Calculated properties

Within HSEsol, scheelite-type barium tungsten oxide is found to have an isotropic modulus of rigidity of 27.2 GPa, an isotropic Young's modulus of 71.6 GPa, an isotropic Poisson ratio ν of 0.317, a c11 of 103 GPa, a c12 of 60.5 GPa and a c13 of 44.9 GPa.
Within PBEsol, 211 MAX phase Ta2AlC is found to have an isotropic modulus of rigidity of 131 GPa, an isotropic Young's modulus of 323 GPa, an isotropic Poisson ratio ν of 0.237, a c11 of 360 GPa, a c12 of 122 GPa and a c13 of 135 GPa. When it is measured, the shear modulus is 121 GPa (211 MAX phase), the Young's modulus is 292 GPa (211 MAX phase) and the Poisson's ratio is 0.2 (211 MAX phase).
ilmenite FeTiO3 (R-3) was studied in LDA, where its isotropic modulus of rigidity equals 75.6 GPa, its isotropic Young's modulus equals 204 GPa, its isotropic Poisson ratio ν equals 0.348, its c11 equals 355 GPa, its c12 equals 192 GPa and its c13 equals 158 GPa.
Within LAK, Bi12GeO20 (I23) is found to have an isotropic modulus of rigidity of 30.8 GPa, an isotropic Young's modulus of 78.6 GPa, an isotropic Poisson ratio ν of 0.274, a c11 of 118 GPa, a c12 of 28.3 GPa and a c13 of 28.3 GPa. As measured, it has a shear modulus of 32 GPa, a Young's modulus of 82 GPa, a Poisson's ratio of 0.28, a C11 of 128 GPa (single crystal, constant electric field) and a C12 of 30.5 GPa (single crystal, constant electric field).
Within vdW-DF2, ZrSiS (zirconium silicon sulfide) (P4/nmm) is found to have an isotropic modulus of rigidity of 70.3 GPa, an isotropic Young's modulus of 172 GPa, an isotropic Poisson ratio ν of 0.221, a c11 of 217 GPa, a c12 of 49.2 GPa and a c13 of 69.7 GPa.
Within revPBE+D3, Be4B (P4/nmm) is found to have an isotropic modulus of rigidity of 178 GPa, an isotropic Young's modulus of 386 GPa, an isotropic Poisson ratio ν of 0.0842, a c11 of 435 GPa, a c12 of -29.6 GPa and a c13 of 55.3 GPa. Experimentally, it has a shear modulus of 135 GPa (ceramic, contains BeO and BeB2 impurities, some porosity) and a Poisson's ratio of 0.094 (ceramic, 1.5% voids).
Within PBE0, Nb2SnC MAX phase (P63/mmc) is found to have an isotropic modulus of rigidity of 102 GPa, an isotropic Young's modulus of 259 GPa, an isotropic Poisson ratio ν of 0.267, a c11 of 298 GPa, a c12 of 110 GPa and a c13 of 138 GPa. As measured, it has a Young's modulus of 216 GPa.
pyrite-type manganese disulphide was studied in optB86b-vdW, where its isotropic modulus of rigidity equals 106 GPa, its isotropic Young's modulus equals 256 GPa, its isotropic Poisson ratio ν equals 0.211, its c11 equals 360 GPa, its c12 equals 41.5 GPa and its c13 equals 41.5 GPa.